Simulation summary

When La4InSbS9 [P41212] is calculated with r²SCANh, the unit-cell parameter a is 10.360 Å and the unit cell dimension c is 28.370 Å. When it is measured, a = 10.273, c = 28.312 Å (293 K, diffraction). When half-Heusler GdPdBi is calculated with r²SCAN0, the unit-cell parameter a is 6.703 Å. Experimentally, it has a = 6.691 Å (300 K, powder X-ray diffraction). We ran r²SCAN0 on Na2Ti2Sb2O [I4/mmm] and found that its unit-cell parameter a is 4.207 Å and its unit cell dimension c is 16.336 Å. In experiments on it, a = 4.144, c = 16.561 Å. When LaCuOS [P4/nmm] is calculated with B3LYP, the unit-cell parameter a is 4.044 Å and the unit cell dimension c is 8.770 Å. As measured, it has a = 3.993, c = 8.553 Å (ZrCuSiAs type). We ran PBE on Heusler Co2FeGe [Fm-3m] and found that its unit-cell parameter a is 5.742 Å. Experiment gives it a = 5.738 Å. We ran optB88-vdW on zinc-blende BP and found that its unit-cell parameter a is 4.553 Å. Experimentally, it has a = 4.538 Å (zincblende, 298 K). We ran BEEF-vdW on Heusler Co2TiAl [Fm-3m] and found that its unit-cell parameter a is 5.847 Å. In the lab, it shows a = 5.847 Å. We ran LAK on C [Fd-3m] and found that its unit-cell parameter a is 3.573 Å. Experimentally, C (Fd-3m) has a = 3.567 Å (diamond, 300 K).